Calculated properties

vdW-DF-cx gives As1 F5 Tl2 [Fmm2] a formation enthalpy of -1.93 eV/atom. r2SCAN+rVV10 predicts that B2 Co1 O6 Sc1 [R-3] has a formation enthalpy of -2.62 eV/atom. r2SCAN predicts that B1 Ce1 N1 Ni1 [P4/nmm] has a formation enthalpy of -1.11 eV/atom. r2SCAN gives Ag2 Cu2 Ga6 O9 [P21/m] a formation enthalpy of -1.60 eV/atom. r2SCAN predicts that F4 H3 K1 [R3] has a formation enthalpy of -2.04 eV/atom. Experimentally, F4 H3 K1 (R-3c) has a formation enthalpy of -1577 kJ/mol (298.15 K, National Bureau of Standards evaluated thermochemical data). r2SCAN gives Mg3 Zn1 [P63/mmc] a formation enthalpy of -0.03 eV/atom. r2SCAN+rVV10 gives F6 I1 Tl1 [R-3] a formation enthalpy of -1.71 eV/atom. r2SCAN predicts that H6 Mg1 Si1 [R-3] has a formation enthalpy of -0.02 eV/atom. r2SCAN predicts that As2Se3 [R-3m] has a formation enthalpy of -0.08 eV/atom. As measured, As2Se3 (rhomb) has a formation enthalpy of -0.2125 eV/atom (298 K). r2SCAN+rVV10 gives Cu1 Te1 [F-43m] a formation enthalpy of -0.03 eV/atom. In experiments on Cu1 Te1 (Pmmn), the formation enthalpy is -23.6 kJ/mol (powder, 298 K, emf). rev-vdW-DF2 predicts that La2OsI2 [R-3m] has a formation enthalpy of -0.81 eV/atom. r2SCAN predicts that K2 Pt1 Sr2 [P-3m1] has a formation enthalpy of -0.39 eV/atom. optB88-vdW gives Bi2HgTe2Se2 [R-3m] a formation enthalpy of -0.22 eV/atom. r2SCAN predicts that Ag1 Ba2 O3 [Immm] has a formation enthalpy of -2.05 eV/atom. r2SCAN+D4 gives F1 O1 Sb1 [P21/c] a formation enthalpy of -1.89 eV/atom. r2SCAN gives TlCu2S2 [Pnma] a formation enthalpy of -0.30 eV/atom.